1. rocksalt NaBr(110) surface [Fm-3m], slab thickness = 12.5 Å: GGA-PBE calculated smallest valence-to-conduction band gap at the same k-point 3.699 eV [experiment: bulk NaBr (rock-salt, Fm-3m): band gap = 7.5 eV (approximate)]
2. GaAlSe3 (gallium aluminum selenide) [Cm], (010) face, slab thickness = 7.6 Å: HSE06@PBE calculated smallest valence-to-conduction band gap at the same k-point 1.835 eV
3. In2AlAs3 (indium aluminum arsenide) [Imm2], (100) face, slab thickness = 8.4 Å: HSE06 hybrid DFT calculated smallest valence-to-conduction band gap at the same k-point 1.912 eV
4. Bi2Te2Se [R-3m], sheet, 1 layer: DFT-LDA calculated smallest valence-to-conduction band gap at the same k-point 1.212 eV [experiment: bulk Bi2Te2Se (kawazulite, rhombohedral tetradymite-type, R-3m): band gap = 0.3 eV (single crystal, 295 K, infrared reflectance with Kramers-Kronig analysis)]
5. BN [P-6m2]: GGA-PBEsol calculated smallest valence-to-conduction band gap at the same k-point 4.312 eV [experiment: BN (hexagonal (layered), P63/mmc): smallest direct gap = 6.42 eV (film, 300 K, photocurrent excitation spectroscopy)]
6. chlorargyrite (AgCl): WC calculated smallest valence-to-conduction band gap at the same k-point 2.838 eV [experiment: smallest direct gap = 5.1 eV (roughly, at an unstated temperature, from the absorption edge)]
7. ordered In0.75Ga0.25S [Cm], two-dimensional crystal, layer number N = 1: rev-vdW-DF2 calculated smallest valence-to-conduction band gap at the same k-point 1.929 eV
8. LaNbO4 (lanthanum niobium oxide) [I41/a]: PBE0@PBE calculated smallest valence-to-conduction band gap at the same k-point 7.014 eV [experiment: LaNbO4 (monoclinic fergusonite, C2/c): band gap = 4.35 eV (powder, UV-vis diffuse reflectance)]